Computed values

rev-vdW-DF2 run on FeVO4 (F222) finished: calculated VBM–CBM gap = 0.00 eV; vs measured: FeVO4 (phase I, P-1): band gap 2.1 eV
r2SCANh+SOC run on double perovskite Ba2ScSbO6, under biaxial strain of +0.75% in the (001) plane finished: calculated VBM–CBM gap = 5.01 eV; vs measured: unstrained Ba2ScSbO6 (Fm-3m): band gap 4.2 eV (powder, diffuse reflectance)
DFT-HSE06 run on rhombohedral CaCuZnAl intermetallic (R3m, rhombohedral) finished: calculated VBM–CBM gap = 0.00 eV
MS2 run on tetragonal Ga2CO (P-4m2, tetragonal) finished: calculated VBM–CBM gap = 0.83 eV